Calculated properties

Task: estimate the DFT (PBE) result for the (010) surface of TaNbCN [Cm] (7.5 Å film).
Answer: surface energy 2.76 J/m²

Task: estimate the MACE-MPA-0 (machine-learned potential) result for FeCu [P4/mmm].
Answer: volume 12.0 Å³ per atom

Q: What does DFT (r2SCAN) give for Ge₂AlSi₁₃ [P1, triclinic] (long dopant–dopant distance)?
A: The lattice constant a is 8.689 Å, the lattice constant b is 8.678 Å, the lattice constant c is 10.31 Å and the shortest distance between the two Al atoms is 4.501 Å.

Task: estimate the DFT (r2SCAN) result for a neutral germanium antisite on the zirconium site in Zr₂GeSiO₈ [P-4m2, tetragonal] (relative to the pure elements, supercell of 24 atoms) (remark: doubtful: it includes the strain energy of another functional's geometry).
Answer: formation energy 6.22 eV

Q: What does DFT (PBE) give for oxygen replacing nitrogen (site 1 of 4) in HfTi₂N₃ [P-3m1, trigonal] (4.17% O substitution)?
A: The lattice constant a is 3.084 Å, the lattice constant c is 15.05 Å, the mean distance from the doped site to its 6 nearest neighbours is 2.271 Å and the change in volume per atom is 0.138 %.

Task: estimate the EAM (force field) result for NiCu₂Al₄ [R3m, rhombohedral] (remark: without LO-TO splitting).
Answer: highest zone-center phonon frequency 290 cm⁻¹

Q: What does DFT (PBEsol) give for Ti₂NbAl₃ [P-3m1, trigonal]?
A: The elastic constant C33 is 285.9 GPa and the elastic constant C44 is 43.48 GPa.

Q: What does PW91 give for InGa₂P₂As [Imm2, orthorhombic]?
A: The hole mass (harmonic mean over directions) is 0.085 m_e.

Task: estimate the DFT (PBEsol) result for a neutral missing gallium atom in GaAlO₃ [R32, rhombohedral] (relative to the pure elements, supercell of 40 atoms) (remark: doubtful: it includes the strain energy of another functional's geometry).
Answer: formation energy 9.17 eV

Task: estimate the DFT (PBE) result for the (110) surface of Mo [Im-3m] (8.9 Å film).
Answer: work function 4.61 eV
In the lab, it shows a work function of 4.95 eV ((110) face).

Q: What does DFT-LDA give for a neutral missing silicon atom (site 1 of 11) in GeSi₁₁ [Cm, monoclinic] (simulation box of 36 atoms)?
A: The computed gap between filled and empty levels is 0.000 eV.

Task: estimate the PET-MAD-S 1.6 (machine-learned potential) result for NbMo₅ [Cmmm, orthorhombic].
Answer: shear modulus (Hill average) 89.62 GPa and Young's modulus (Hill average) 228.1 GPa

Task: estimate the DFT (PBE) result for a (110)-oriented surface of FeNi₂Zn [Pmmm, orthorhombic] (film thickness 4.1 Å).
Answer: net magnetic moment 0.97 μB per atom

Task: estimate the DFT (PBEsol) result for neutral interstitial hydrogen in Si₂CGe [P3m1, trigonal] (simulation box of 32 atoms).
Answer: density of states within about 0.4 eV of the Fermi level 0.175 states/eV per atom

Q: What does DFT (PBE) give for Co₄C [Pm-3m, cubic]?
A: The lattice constant a is 3.728 Å, the density is 7.940 g/cm³, the mean distance to the nearest neighbour is 2.018 Å and the mean distance from Co to its 2 nearest neighbours is 2.057 Å.

Q: What does DFT-LDA give for a (11-20)-oriented surface of ordered Mg₀.₅Zn₀.₅O [R-3m, rhombohedral] (film thickness 6.1 Å)?
A: The ionization potential is 5.28 eV.